DFT results

Pb2TiSnO6 [P4/mmm, tetragonal] / HSEsol / calculated band gap 3.03 eV
V2O2Te [I41md, tetragonal], at p = 15 GPa / PBEsol / change in volume -20.26 %
YScSi2O7 [C2/m, monoclinic], C2-type order, 67% pairs of dissimilar atoms / MACE-MPA-0 (machine-learned potential) / bulk modulus 140 GPa
NaSnN [P63mc] / SevenNet-0 (machine-learned potential) / energy of formation -0.07 eV per atom
Rb2ClBr [P4/mmm, tetragonal], -1.5% (001) biaxial strain / PBEsol / calculated band gap 3.94 eV
sulfur (S) [P3121, trigonal], +0.75% (0001) biaxial strain / PET-OMAD-S+D3(BJ) (machine-learned potential) (remark: doubtful: it relaxed to a cell whose proportions differ from the given one's by over 8%) / volume 20.5 Å³ per atom [expt.: unstrained S (Fddd): volume = 25.32 Å³/atom (diffraction)]
Zr2TiGeO8 [Cm, monoclinic], +1% (100) biaxial strain / r2SCAN / volume 13.3 Å³ per atom
tetragonal BaTiO3 [P4mm], +1% uniaxial strain along [001], other dimensions held / GW (G0W0@PBEsol) / calculated band gap 3.43 eV [expt.: BaTiO3 (P4mm): band gap = 3.3 eV (n-type)]
La2Au4HgGe [R-3m] / PBEsol / lattice constant a 5.024 Å / lattice constant c 24.07 Å / density 12.68 g/cm³ / mean distance to the nearest neighbour 2.953 Å
In4TeSe2S [P3m1] / PET-OMat-S+D3(BJ) (machine-learned potential) / bulk modulus 28 GPa
Pb2NbTiO6 [P4/mmm, tetragonal], +1.2% (110) biaxial strain / PET-OMat-S (machine-learned potential) / volume 13.4 Å³ per atom
SnSSe, nanosheet / HSE06 (remark: doubtful) / ionization potential 6.84 eV
ScIn3N4 [Pm-3m, cubic], -1.2% axial strain in the [111] direction / PBE / energy relative to the unstrained cell 1.750 meV/atom / uniaxial stress, positive in tension -3.512 GPa
CLYC (CLYC), +2% uniaxial deformation along [110], cell otherwise fixed / r2SCAN / lowest optical phonon at the zone centre (negative if imaginary) 41.67 cm⁻¹ / mean electronic relative permittivity 2.773 / long-wavelength refractive index (mean over directions) 1.665 [expt.: unstrained Cs2LiYCl6 (Fm-3m): refractive index = 1.81 (at 305 nm)]
w-BN [P63mc] / LDA / energy of formation -1.59 eV per atom [expt.: formation enthalpy = -262 kJ/mol, or -1.36 eV/atom (w-BN (wurtzitic), 298 K, derived from measured w-BN to h-BN transformation enthalpy, differential scanning calorimetry)]
CaFe4B4 [P42/n] / PBE / net moment 0.24 μB per atom
titanium (Ti) [Im-3m, cubic] / PBE (remark: doubtful: the cell is unstable against strain in DFT) / elastic constant C11 94.60 GPa / elastic constant C12 114.3 GPa / elastic constant C44 40.91 GPa
ZrMoO6 [Pmm2, orthorhombic], -3% (100) biaxial strain / PBEsol / lattice constant a 3.881 Å / lattice constant b 7.536 Å / lattice constant c 3.999 Å / density 4.021 g/cm³ / mean distance to the nearest neighbour 1.883 Å / shortest distance from Mo to its first shell of neighbours 1.737 Å
L10 FePt [P4/mmm] / PBE / density of states within about 0.2 eV of the Fermi level 0.672 states/eV per atom / mean Fermi velocity 5.023 10⁵ m/s / spin polarisation near the Fermi level -41.08 % / largest spin moment on one atom 2.944 μB / Drude plasma energy (mean over directions) 6.513 eV / Drude plasma energy (in the basal plane) 6.754 eV [expt.: ordered moment = 2.8 μB (for Fe, by neutron diffraction, on a bulk sample)]
GaAl4As5 [R3m] / PET-OMat-S (machine-learned potential) (remark: without LO-TO splitting) / top optical phonon 375 cm⁻¹
HfSi5N8 [Pm, monoclinic] / vdW-DF-cx / calculated band gap 2.95 eV
AgCu2Ge [Pm, monoclinic] / LDA / density of states within about 0.2 eV of the Fermi level 0.276 states/eV per atom
Ga5NP3As [Imm2, orthorhombic] / PET-OMat-S (machine-learned potential) / bulk modulus 82 GPa
TaNb3O8 [C2/m, monoclinic], +2% axial strain in the [100] direction / PBE / lattice constant a 10.13 Å / lattice constant b 5.809 Å / lattice constant c 4.902 Å / density 6.762 g/cm³ / mean distance to the nearest neighbour 2.034 Å / shortest distance from O to its first shell of neighbours 2.023 Å
Ruddlesden-Popper strontium orthostannate [I4/mmm, tetragonal], -1% (100) biaxial strain / PET-OMAD-S (machine-learned potential) / energy relative to the unstrained cell 2.606 meV/atom / mean in-plane stress, positive in tension -2.892 GPa
BiSbSeTe2 [P21/m], +2.4% biaxial strain in the (010) plane / PBE+D3(BJ) / lattice constant a 7.564 Å / lattice constant b 4.208 Å / lattice constant c 10.39 Å / density 6.886 g/cm³ / mean distance to the nearest neighbour 2.900 Å / shortest distance from Sb to its first shell of neighbours 2.716 Å
zinc chloride (ZnCl2) [P-3m1, trigonal] / LDA / lowest optical phonon at the zone centre (negative if imaginary) 136.2 cm⁻¹
Ni2GeSi [Pmn21] / PBEsol / energy of formation -0.48 eV per atom
HZO (HfZrO4) [Pmmn, orthorhombic], +2% axial strain in the [010] direction / PET-OMAD-S (machine-learned potential) / energy relative to the unstrained cell 3.221 meV/atom / uniaxial stress, positive in tension 4.755 GPa
MnZnCo4S8 [F-43m, cubic] / PBE (remark: doubtful: the gap is so narrow that the bands may be inverted) / hole mass (harmonic mean over directions) 1.213 m_e
rock salt zirconium carbide [Fm-3m, cubic] / PBE / volume 13.0 Å³ per atom [expt.: volume = 12.98 Å³/atom (298 K, diffraction)]
Mo [Im-3m], +1.5% biaxial strain in the (001) plane, other dimensions held / optB88-vdW / density of states within about 0.2 eV of the Fermi level 0.652 states/eV per atom / mean Fermi velocity 7.739 10⁵ m/s